Simulation summary

Q: What does r2SCAN give for hexagonal MnCd2O3 (space group P6_3mc) (remark: not the ground state)?
A: The average volume per atom is 15.2 Å³ per atom.

Task: estimate the PET-MAD-S 1.6 (machine-learned potential) result for rhombohedral LuNaTe2 (space group R-3m).
Answer: average volume per atom 30.2 Å³ per atom

Q: What does vdW-DF3-opt1 give for orthorhombic BiAsOS2 (space group Ima2)?
A: The average volume per atom is 19.2 Å³ per atom.

Q: What does rSCAN give for trigonal AlGaNP (space group P3m1)?
A: The average volume per atom is 15.2 Å³ per atom.

Q: What does r2SCAN give for monoclinic Ta2Mg2O7 (space group C2/m)?
A: The average volume per atom is 13.5 Å³ per atom.

Task: estimate the r2SCAN result for MgIrRhAl (space group F-43m).
Answer: average volume per atom 13.8 Å³ per atom

Q: What does r²SCAN+D3(BJ)+SOC give for hexagonal ordered Si0.5Sn0.5 (space group P6_3mc) (-1% biaxial strain parallel to (0001))?
A: The average volume per atom is 26.4 Å³ per atom.

Measurements on LiO (P63/mmc) at ambient pressure find a volume of 8.37 Å³/atom (diffraction).
Q: What does MACE-MPA-0+D3(BJ) (machine-learned potential) give for tetragonal LiO (space group P4_2/mnm) (pressure: 20 GPa)?
A: The average volume per atom is 7.4 Å³ per atom.

Q: What does PBEsol give for cubic AlLaF6 (space group Fm-3m)?
A: The average volume per atom is 17.6 Å³ per atom.

Q: What does TM give for orthorhombic Nb2AlTiO8 (space group C222)?
A: The average volume per atom is 11.9 Å³ per atom.

Q: What does HSE06 give for monoclinic SnGdO (space group C2/m)?
A: The average volume per atom is 21.2 Å³ per atom.

Q: What does r²SCAN+D3(BJ)-ATM give for monoclinic NbScSrBaO6 (space group Cm)?
A: The average volume per atom is 13.5 Å³ per atom.

Q: What does PET-OMat-S+D3(BJ) (machine-learned potential) give for AlGaSnI6 (space group R3) (-0.5% uniaxial strain along [1-100])?
A: The average volume per atom is 39.5 Å³ per atom.

Task: estimate the r2SCAN result for orthorhombic IrCo5Sc2B4 (space group Cmmm).
Answer: average volume per atom 10.5 Å³ per atom

Q: What does MACE-MPA-0 (machine-learned potential) give for tetragonal Ga2CuIr2CoTi2 (space group P-4m2)?
A: The average volume per atom is 14.0 Å³ per atom.

Q: What does r2SCAN give for monoclinic ordered Sc0.25In0.25Al0.5N (space group C2/m) (pressure: 2 GPa)?
A: The average volume per atom is 10.1 Å³ per atom.

Q: What does LDA+U give for hexagonal Co6GdLaB4 (space group P6/mmm)?
A: The average volume per atom is 10.6 Å³ per atom.

Task: estimate the r2SCAN result for Fe6ZnGe (space group P4/mmm).
Answer: average volume per atom 12.0 Å³ per atom

Task: estimate the PET-OMat-S (machine-learned potential) result for trigonal TiSi2C3 (space group P3m1).
Answer: average volume per atom 11.4 Å³ per atom

Q: What does HSE06+D3(BJ) give for monoclinic Re3S3Se2Te (space group Cm)?
A: The average volume per atom is 18.4 Å³ per atom.

Q: What does LDA give for orthorhombic ZrGe (space group Cmcm) (-1.5% biaxial strain parallel to (001))?
A: The average volume per atom is 17.6 Å³ per atom.

Task: estimate the r2SCAN result for monoclinic AgMo (space group P2_1/m).
Answer: average volume per atom 16.5 Å³ per atom

Task: estimate the LDA result for tetragonal ordered YSb0.5As0.5 (space group P4/mmm).
Answer: average volume per atom 25.6 Å³ per atom

Task: estimate the r2SCAN result for trigonal Zn5BeTe6 (space group P3m1).
Answer: average volume per atom 27.6 Å³ per atom